Computed values

rhombohedral Mg4Ag3Ge (magnesium silver germanide) (R-3m) by GGA-PBEsol => volume 17.9 Å³/atom
ScHfAu4 (C2/m) by r²SCAN => volume 18.3 Å³/atom
trigonal Zn3STe2 (P3m1) by GGA-PBEsol => volume 25.0 Å³/atom
orthorhombic Ag2GeSiTe4 (Fmm2), +1% uniaxial deformation along [001] by PET-OMat-S (machine-learned potential) => volume 32.0 Å³/atom
Sn3GeSi8 (Cm), -0.75% uniaxial strain along [001] by GFN1-xTB (tight binding) => volume 26.1 Å³/atom
Zn2SiSe4 (I-42d) by HSE => volume 23.5 Å³/atom
μ-Mo6Co7, at 3 GPa by MACE-MPA-0 (machine-learned potential) => volume 12.4 Å³/atom; vs measured: Mo6Co7 (R-3m) at ambient pressure: volume = 12.90 Å³/atom (diffraction)
monoclinic Ba2BiTaO6, +0.75% uniaxial deformation along [001] by r²SCAN => volume 15.8 Å³/atom
B3 beryllium monosulfide, -1.5% (111) biaxial strain by HSE => volume 13.9 Å³/atom
tetragonal PtPdCuGa intermetallic (P4mm) by LDA => volume 13.3 Å³/atom
rhombohedral CdZnAsH (R-3m) by MACE-MPA-0 (machine-learned potential) => volume 17.3 Å³/atom
rhombohedral Sr2IrNi intermetallic (R3m) by GGA-PBEsol => volume 29.6 Å³/atom